[LDA] hexagonal CdTe: volume = 33 Å³ per atom; vs observed: CdTe (F-43m): volume 34.01 Å³/atom (diffraction)
[SOGGA] CoNiCuSn in Amm2, 1:1 superlattice: magnetic moment = 0.0 μB per atom
[PET-OMat-S (machine-learned potential)] Rh2PtTi4 in R-3m: volume = 16 Å³ per atom
[WC] MoWRhCo in Pmmm, 1:1 superlattice: density of states within about 0.4 eV of the Fermi level = 0.772 states/eV per atom